Simulation summary

formula	space group	system	functional	average volume per atom [Å3/atom]	experiment
tetragonal HfN2V2W	P4mm	-	PBEsol	11.5	-
orthorhombic MoS4W	Pmma	at 2 GPa	PBE+D3(BJ)	16.8	-
rhombohedral Al5As2P3	R3m	-	PBEsol	21.4	-
tetragonal Ge2HfO6Zr	P4/mmm	-	PBEsol	13.5	-
cubic tricadmium diphosphide	Pn-3m	-	PBE	24.5	volume = 22.25 Å³/atom (diffraction)
orthorhombic C3HfTa2	Immm	+2.25% biaxial strain in the (001) plane	optB88-vdW	11.9	-
rhombohedral STeZn2	R3m	-	Stillinger-Weber (force field)	24.3	-
trigonal MgO2Zn	P3m1	-1.2% biaxial strain in the (0001) plane	PET-OMat-S (machine-learned potential)	12.1	-
rhombohedral LiNaNb2O6	R3	at 2 GPa	PET-MAD-S 1.6 (machine-learned potential)	11.2	-
Ba2LaAu3O7	Pmmm	-	MACE-MPA-0 (machine-learned potential)	16.8	-
δ-Al3Pd2	-	-	PET-MAD-S 1.6 (machine-learned potential)	15.9	-
TaNbMo3	R3m	+1.2% uniaxial strain along [1-100]	PBE	16.7	-
tetragonal F11LaMn2	I4/mcm	-	PBE+U	14.3	-
TaNb3S8	C2/m	at 5 GPa	SevenNet-l3i5 (machine-learned potential)	19.0	-
Ti4PtSi3	Pm	-	SevenNet-l3i5 (machine-learned potential)	15.7	-
Ca2O	R-3m	-	PBE+D3	21.5	-
rhombohedral GeSnTe2	R-3m	+2% biaxial strain in the (11-20) plane	PBEsol	29.1	-
monoclinic Al2O5Si	C2/c	-	PBEsol	8.5	Al2O5Si (P-1): volume = 9.19 Å³/atom (diffraction)
tetragonal O6Pb2SnTi	P4mm	started as P4mm	MACE-MPA-0 (machine-learned potential)	13.8	-
FeCoB2	P21/m	-2% biaxial strain in the (100) plane	PBEsol	7.5	-
monoclinic Al4As2PSb	Pm	+1.5% uniaxial strain along [001]	PBEsol	23.9	-
hexagonal CoPd	P-6m2	-	PBEsol	12.8	-
monoclinic AgCuHf4	C2/m	-2% uniaxial strain along [001]	MACE-MPA-0 (machine-learned potential)	19.6	-
triclinic Al9NbW2	P-1	-	r2SCAN	15.2	-